DFT results

In experiments on CuCa2O3 (Immm), the band gap is 1.7 eV (electron spectroscopy). We ran HSE06+D3 on CuCa₂O₃ [Immm, orthorhombic] and found that its computed band gap is 3.3 eV.
We ran r²SCAN+D4 on Pt₃Ta [P2₁/m, monoclinic] and found that its energy of formation is -0.8 eV per atom.
In the lab, KO2 (I4/mmm) shows a formation enthalpy of -284.5 kJ/mol (tetragonal, 298 K). We ran optB88-vdW on tetragonal KO₂ [I4/mmm, tetragonal] and found that its energy of formation is -1.1 eV per atom.
We ran DFT (r2SCAN) on cubic perovskite CaCsCl₃ and found that its energy of formation is -2.6 eV per atom.
When Ta₂CaO₆ [Pnma, orthorhombic] is calculated with DFT (PBEsol), the energy of formation is -3.1 eV per atom.
We ran r²SCANh on chalcopyrite CdSiAs2 [I-42d] (remark: of the electrons alone, at long wavelengths) and found that its refractive index is 3.24 and its birefringence is 0.0199.
Experiment gives CrPbO4 (P21/c) a band gap of 2.3 eV (monazite, monoclinic P21/n, optical absorption). We ran LC-ωPBE on CrPbO₄ [P2₁/c, monoclinic] (at the r2SCAN geometry) and found that its computed band gap is 7.7 eV.
Experiment gives In6S7 (P21/m) a band gap of 0.93 eV (optical band-edge spectroscopy). When In₆S₇ [P2₁/m, monoclinic] is calculated with revTPSS, the computed band gap is 0.2 eV.